[HSE06+D3] C14H8Se2 (space group P21/c), at 3 gigapascals: lattice constant a = 11.56 Å, lattice constant b = 5.781 Å, lattice constant c = 7.549 Å, density = 2.312 g/cm³, mean distance to the nearest neighbour = 1.222 Å, shortest distance from Se to its first shell of neighbours = 1.861 Å; vs experiment: C14H8Se2 (P21/c): a = 12.037, b = 6.025, c = 8.42 Å (on the paper's own axes)
[HSE06] Zr4Pt4SnGeSi2 (space group Pm), +1.2% uniaxial strain along [001]: lattice constant a = 7.559 Å, lattice constant b = 4.346 Å, lattice constant c = 7.657 Å, density = 9.777 g/cm³, mean distance to the nearest neighbour = 2.637 Å, shortest distance from Ge to its first shell of neighbours = 2.651 Å
[HSE06+D3] C4H9PO4Se (space group Pc): lattice constant a = 7.361 Å, lattice constant b = 5.188 Å, lattice constant c = 13.48 Å, density = 1.786 g/cm³, mean distance to the nearest neighbour = 1.252 Å, β of the conventional cell = 123.4 °
[HSE06+D3] ordered BCl1.5I1.5 (space group P-6): lattice constant a = 7.132 Å, lattice constant c = 7.140 Å, density = 2.686 g/cm³, mean distance to the nearest neighbour = 1.922 Å, shortest distance from Cl to its first shell of neighbours = 1.734 Å, longest distance from Cl to its first shell of neighbours = 1.734 Å
[r2SCAN] Ti2TaMoC3 (titanium tantalum molybdenum carbide) (space group P-1), ordered P-1 structure with 80% unlike-atom pairs: lattice constant a = 5.328 Å, lattice constant b = 6.151 Å, lattice constant c = 6.155 Å, density = 8.248 g/cm³, mean distance to the nearest neighbour = 2.106 Å
[r²SCAN+rVV10] C26H18N4Ni (space group Cmc21): lattice constant a = 20.31 Å, lattice constant b = 12.75 Å, lattice constant c = 6.836 Å, density = 1.671 g/cm³, mean distance to the nearest neighbour = 1.171 Å, shortest distance from C to its first shell of neighbours = 1.081 Å; vs experiment: a = 20.428, b = 12.905, c = 6.973 Å (150 K, diffraction, on the paper's own axes)
[HSE06+D3] Ge2S3H2 (space group R-3): lattice constant a = 9.846 Å, lattice constant c = 21.77 Å, density = 2.655 g/cm³, mean distance to the nearest neighbour = 1.819 Å, shortest distance from H to its first shell of neighbours = 1.519 Å, longest distance from H to its first shell of neighbours = 1.526 Å
[HSE06] Ba4SnBr10 (barium tin bromide) (space group I4/m): lattice constant a = 12.06 Å, lattice constant c = 7.637 Å, density = 4.384 g/cm³, mean distance to the nearest neighbour = 3.250 Å
[r2SCAN] As1 Bi2 P3 Sn8 (space group Pm): lattice constant a = 7.140 Å, lattice constant b = 4.120 Å, lattice constant c = 12.71 Å, density = 6.943 g/cm³, mean distance to the nearest neighbour = 2.838 Å, β of the conventional cell = 100.9 °
[r²SCAN+D3(BJ)] TiSe3 (titanium selenide) (space group Cmcm), at 1 gigapascals: lattice constant a = 5.269 Å, lattice constant b = 18.29 Å, lattice constant c = 3.534 Å, density = 5.556 g/cm³, mean distance to the nearest neighbour = 2.452 Å, mean distance from the Ti site to its 8 nearest neighbours = 2.656 Å
[r2SCAN] D019 MoIr3: lattice constant a = 5.512 Å, lattice constant c = 4.395 Å, density = 19.31 g/cm³, mean distance to the nearest neighbour = 2.713 Å, shortest distance from Ir to its first shell of neighbours = 2.712 Å, longest distance from Ir to its first shell of neighbours = 2.760 Å; vs experiment: a = 5.487, c = 4.385 Å (MgCd3 type)
[r²SCAN+D3(BJ)] HfSnPtTe6 (hafnium tin platinum telluride) (space group P3m1), at 1.5 gigapascals: lattice constant a = 4.024 Å, lattice constant c = 18.10 Å, density = 8.226 g/cm³, mean distance to the nearest neighbour = 2.827 Å, shortest distance from Pt to its first shell of neighbours = 2.682 Å, longest distance from Pt to its first shell of neighbours = 2.687 Å
[r2SCAN] NiAuCu3In intermetallic (space group P-6m2): lattice constant a = 4.328 Å, lattice constant c = 5.204 Å, density = 11.04 g/cm³, mean distance to the nearest neighbour = 2.533 Å
[r2SCAN] Tl2MnSnTe4 (thallium manganese tin telluride) (space group I-42m), -1% isotropic strain within the (001) plane: lattice constant a = 8.559 Å, lattice constant c = 7.170 Å, density = 6.910 g/cm³, mean distance to the nearest neighbour = 2.982 Å, shortest distance from Mn to its first shell of neighbours = 2.782 Å, longest distance from Mn to its first shell of neighbours = 2.782 Å; vs experiment: unstrained Tl2MnSnTe4 (I-42m): a = 8.45, c = 7.108 Å (175 K, diffraction)
[r2SCAN] As2 Ba1 Ge1 Sr1 (space group P21), +0.75% isotropic strain within the (001) plane: lattice constant a = 7.630 Å, lattice constant b = 9.601 Å, lattice constant c = 8.618 Å, density = 4.902 g/cm³, mean distance to the nearest neighbour = 2.723 Å, shortest distance from Ba to its first shell of neighbours = 3.245 Å
[r2SCAN] Al6 As6 Ga1 N1 (space group Cm), +2.4% [100] uniaxial strain: lattice constant a = 17.12 Å, lattice constant b = 3.861 Å, lattice constant c = 9.497 Å, density = 3.976 g/cm³, mean distance to the nearest neighbour = 2.305 Å, shortest distance from N to its first shell of neighbours = 1.929 Å
[HSE06] MgAgAlSe3 (magnesium silver aluminum selenide) (space group Cm), -2% [010] uniaxial strain: lattice constant a = 13.82 Å, lattice constant b = 3.981 Å, lattice constant c = 6.100 Å, density = 4.363 g/cm³, mean distance to the nearest neighbour = 2.448 Å, shortest distance from Mg to its first shell of neighbours = 2.529 Å
[HSE06+D3] C10H8N2 (space group P21/c): lattice constant a = 3.974 Å, lattice constant b = 9.212 Å, lattice constant c = 11.50 Å, density = 1.232 g/cm³, mean distance to the nearest neighbour = 1.163 Å, β of the conventional cell = 89.73 °; vs experiment: a = 3.975, b = 9.263, c = 11.591 Å (100 K, diffraction, on the paper's own axes)
[PBEsol] Mn7Ni (space group Pmmm), +1.5% biaxial strain in the (001) plane (remark: doubtful): lattice constant a = 2.509 Å, lattice constant b = 5.014 Å, lattice constant c = 6.813 Å, density = 8.588 g/cm³, mean distance to the nearest neighbour = 2.451 Å, shortest distance from Ni to its first shell of neighbours = 2.469 Å
[HSE06] Tl2PbBr4 (thallium lead bromide) (space group C2/m): lattice constant a = 14.97 Å, lattice constant b = 4.400 Å, lattice constant c = 9.424 Å, density = 5.809 g/cm³, mean distance to the nearest neighbour = 3.116 Å, β of the conventional cell = 120.5 °
[HSE06+D3] Br14 C20 N4 (space group P-1), at 3 gigapascals: lattice constant a = 8.224 Å, lattice constant b = 8.321 Å, lattice constant c = 10.84 Å, density = 3.660 g/cm³, mean distance to the nearest neighbour = 1.544 Å, mean distance from the Br site to its first shell of neighbours = 1.851 Å
[r2SCAN] Ag2AlGaSe4 (silver aluminum gallium selenide) (space group I-4), -0.8% isotropic strain within the (001) plane: lattice constant a = 5.957 Å, lattice constant c = 11.09 Å, density = 5.302 g/cm³, mean distance to the nearest neighbour = 2.461 Å, shortest distance from Ga to its first shell of neighbours = 2.419 Å, longest distance from Ga to its first shell of neighbours = 2.419 Å
[PBEsol] PdNi2 intermetallic (space group P-3m1), -0.75% isotropic strain within the (0001) plane: lattice constant a = 2.578 Å, lattice constant c = 6.192 Å, density = 10.43 g/cm³, mean distance to the nearest neighbour = 2.470 Å, shortest distance from Ni to its first shell of neighbours = 2.416 Å, longest distance from Ni to its first shell of neighbours = 2.611 Å
[r2SCAN] Fe6Ga2Al intermetallic (space group C2/m): lattice constant a = 4.495 Å, lattice constant b = 13.13 Å, lattice constant c = 4.319 Å, density = 7.383 g/cm³, mean distance to the nearest neighbour = 2.477 Å, β of the conventional cell = 117.7 °
[PBE+U] B3 Ca1 O7 V1 (space group Cmme): lattice constant a = 8.035 Å, lattice constant b = 11.93 Å, lattice constant c = 4.602 Å
[r2SCAN] TaMoRuCo5 intermetallic (space group Pmm2): lattice constant a = 3.616 Å, lattice constant b = 3.649 Å, lattice constant c = 7.255 Å, density = 11.67 g/cm³, mean distance to the nearest neighbour = 2.529 Å
[r2SCAN] La2Pd4Pt2Al intermetallic (space group C2/m), +3.6% [001] uniaxial strain: lattice constant a = 9.833 Å, lattice constant b = 5.690 Å, lattice constant c = 6.445 Å, density = 10.71 g/cm³, mean distance to the nearest neighbour = 2.639 Å, shortest distance from Pt to its first shell of neighbours = 2.531 Å
[PBEsol] Cd4 Se7 Te1 Zn4 (space group Pmm2): lattice constant a = 4.173 Å, lattice constant b = 8.315 Å, lattice constant c = 11.93 Å, density = 5.584 g/cm³, mean distance to the nearest neighbour = 2.512 Å
[r2SCAN] Ti2InN MAX phase, -0.8% [1-100] uniaxial strain: lattice constant a = 3.055 Å, lattice constant c = 14.08 Å, density = 6.523 g/cm³, mean distance to the nearest neighbour = 2.312 Å, shortest distance from In to its first shell of neighbours = 2.974 Å, longest distance from In to its first shell of neighbours = 3.076 Å; vs experiment: unstrained Ti2InN (P63/mmc): a = 3.074, c = 13.975 Å (powder XRD), density = 6.54 g/cm³ (theoretical density from lattice parameters)
[HSE06+D3] C5H10N10O2 (space group P-1), at 0.5 gigapascals: lattice constant a = 7.141 Å, lattice constant b = 7.809 Å, lattice constant c = 10.13 Å, density = 1.493 g/cm³, mean distance to the nearest neighbour = 1.129 Å, shortest distance from H to its first shell of neighbours = 1.030 Å; vs experiment: C5H10N10O2 (P-1): a = 7.296, b = 7.97, c = 10.126 Å (single crystal, 100 K, single-crystal X-ray diffraction, on the paper's own axes)
[r2SCAN] Ni8AuInSn2 (space group P3m1), at 4 GPa: lattice constant a = 4.143 Å, lattice constant c = 10.59 Å, density = 10.74 g/cm³, mean distance to the nearest neighbour = 2.507 Å, shortest distance from In to its first shell of neighbours = 2.650 Å, longest distance from In to its first shell of neighbours = 3.103 Å
[r2SCAN] IrNiCu2Ag3 intermetallic (space group Cm): lattice constant a = 9.366 Å, lattice constant b = 2.697 Å, lattice constant c = 7.867 Å, density = 11.73 g/cm³, mean distance to the nearest neighbour = 2.571 Å, β of the conventional cell = 90.94 °